DFT results

CaAu2O4 (I4_1/a) / r²SCAN+U / calculated band gap: 2.04 eV
MgCd7O8 (P3m1) / Boltzmann equation in r²SCAN / ratio of the best direction's lattice thermal conductivity to the worst's at 300 K by the Boltzmann equation in r2SCAN: 1.39 / lattice thermal conductivity in its worst direction at 300 K by the Boltzmann equation in r2SCAN: 5.71 W/(m K) / mean width of the phonons, as a share of their frequency, at 300 K by the Boltzmann equation in r2SCAN: 1.51 % / mean lattice thermal conductivity in r2SCAN at 300 K: 6.45 W/(m K)
BaBS3 (P2_1/c) / Meep, on r²SCAN+rVV10 with the gap of HSE06 / efficiency of a flat lens's zone at 532 nm: 35.7 %
calcium ferrite-type CaAl2O4 / r²SCAN / strongest Raman line above 50 cm⁻¹: 541 cm⁻¹ / scattering efficiency of the strongest Raman line above 50 cm⁻¹: 5.3 10⁻⁹ per cm and steradian / scattering efficiency of all the Raman lines above 50 cm⁻¹, longitudinal ones aside: 28.9 10⁻⁹ per cm and steradian / share of the strongest Raman line in the spectrum's area: 18 % / highest vibration at Γ, without the longitudinal shift: 794 cm⁻¹
Ti4GaN2 (Cmcm) / r²SCAN / volume: 12.3 Å³/atom
Ba4BiS2 (Cmcm) / r²SCAN / bulk modulus: 31 GPa
SrCu2O2 (I41/amd) / r²SCAN / electronic permittivity: 5.56 / lowest optical vibration at Γ: 57 cm⁻¹ / highest vibration at Γ, with the longitudinal shift: 651 cm⁻¹
α-LiAlO2 (R-3m) / r²SCAN / shear modulus: 115 GPa / Young's modulus: 278 GPa
chalcopyrite ZnSiAs2 (I-42d) / MPB, on r²SCAN+rVV10 with the gap of HSE06 / least pitch of two waveguides at 1550 nm: 1080 nm
AgScSe2 (P-3m1) / r²SCAN / magnetic moment: 0.00 μB/atom
K2VS2F (P-3m1) / HSE / calculated least direct gap: 2.17 eV
LaAgCdAs2 (P3m1) / r²SCAN+rVV10 / formation energy: -0.83 eV/atom
Ca2Ni2Cu (Immm) / r²SCAN+rVV10 / formation energy: -0.09 eV/atom
Ga2SnTe (I-42d) / r²SCAN+rVV10 / lattice thermal conductivity in its best direction at 300 K by the Boltzmann equation in r2SCAN: 9.76 W/(m K)
Pd5CuBi2 (Pmma) / r²SCAN / shear modulus: 18 GPa / Young's modulus: 51 GPa
AgCuHgGeTe4(101) surface (I-4) / r²SCAN / surface energy: 0.29 J/m2
GdScO3 (Pnma) / Boltzmann equation in r²SCAN / share of the lattice thermal conductivity that is tunnelling between modes at 300 K by the Boltzmann equation in r2SCAN: 10.83 % / mean width of the phonons, as a share of their frequency, in r2SCAN at 300 K: 2.9 %
MgZnSi2P4 (I-4) / r²SCAN / density: 2.82 g/cm³ / energy above competing phases: 16 meV/atom / cohesive energy: 3.71 eV/atom
Mn4FeGe3(11-22) surface (P-31m) / r²SCAN / surface energy: 1.31 J/m2
2H-MoS2 (P63/mmc) / a model fitted to full electron-phonon transport (PBEsol, on bands fitted to HSE06's, with spin-orbit coupling) / best power factor with electrons, as a mean over directions, by a model fitted to full matrix elements: 60 μW/(cm K²)
Ti2ON(110) surface (P4/mmm) / r²SCAN / work function: 2.49 eV
LiYNiF6 (P4_2nm) / Boltzmann equation in the hybrid HSE06 / mean width of the phonons, as a share of their frequency, in HSE06 at 300 K: 12.3 %
In2TeSe2 (I4_1md) / HSE / calculated least direct gap: 2.20 eV
Sn3WO6(001) surface (C2/c) / r²SCAN+rVV10 / surface energy: 0.27 J/m2
FeSi4P4 (P1) / r²SCAN / calculated band gap: 1.28 eV [experiment: band gap 1.18 eV (powder, diffuse reflectance)]
SrRuO3 (Pnma) / time-dependent r²SCAN / main peak of electron energy loss by TDDFT: 31.8 eV
Be2Ge2AsP3 (C2) / ensemble Monte Carlo (on r²SCAN's valleys corrected by HSE06) / drift velocity of electrons at 100 kV/cm: 1.06 10⁷ cm/s
Dy2NiAs2 (P6_3/mmc) / r²SCAN / density: 8.67 g/cm³ / energy above competing phases: 27 meV/atom / states at Fermi level: 0.23 per eV per atom
MgHg2Se2S (Cmc2_1), temperature: 300 / Boltzmann equation in PBEsol / mean lattice thermal conductivity at 300 K by the Boltzmann equation in PBEsol: 0.70 W/(m K) / lattice thermal conductivity in its worst direction at 300 K by the Boltzmann equation in PBEsol: 0.62 W/(m K) / ratio of the best direction's lattice thermal conductivity to the worst's at 300 K by the Boltzmann equation in PBEsol: 1.41 / mean width of the phonons, as a share of their frequency, at 300 K by the Boltzmann equation in PBEsol: 5.06 % / share of the lattice thermal conductivity that is tunnelling between modes at 300 K by the Boltzmann equation in PBEsol: 13.99 %
Mg2HgSeS2 (Cmc2_1) / a fit to the RPA's screening (on r²SCAN's bands) / inverse range of the screening: 1.18 Å⁻¹
Cu2MgSnS4 (I-42m) / r²SCAN / electronic permittivity by r2SCAN: 7.68
Ag3SbO4 (P41) / evGW0 from r²SCAN / least direct gap by evGW0: 1.67 eV